| compound | symmetry | system | method | V/N [Å3/atom] | observed |
|---|---|---|---|---|---|
| tetragonal SiAl7 | #123 | - | optB86b-vdW | 16 | - |
| hexagonal Tl3Mg intermetallic | #194 | -3% [11-20] uniaxial strain | LDA | 25 | - |
| barium monoferrite (BaFe2S4) | I4/m | +2.4% biaxial strain in the (001) plane | r²SCAN | 24 | - |
| trigonal CoPt2Ni intermetallic | #156 | - | GGA-PBEsol | 13 | - |
| orthorhombic MgSiN2 | - | -1% isotropic strain within the (010) plane | GGA-PBEsol | 11 | - |
| TlGaSeTe | Pm | - | LDA | 27 | - |
| monoclinic GeSi5N8 | #6 | +0.75% isotropic strain within the (001) plane | GGA-PBE | 11 | - |
| cubic CuCo2P2I2 | #216 | - | MACE-MPA-0 (machine-learned potential) | 21 | - |
| rock-salt InN | - | - | LDA | 12 | InN (P63mc): volume 15.39 Å³/atom (diffraction) |
| tetragonal manganese aluminum carbide (Mn4Al3C2) | #123 | - | GGA-PBE | 10 | - |
| trigonal K3Sb2Cl9 | #150 | +1.5% isotropic strain within the (0001) plane | r²SCAN | 33 | - |
| cubic perovskite RbMnF3 | - | - | PET-OMat-S+D3(BJ) (machine-learned potential) | 16 | - |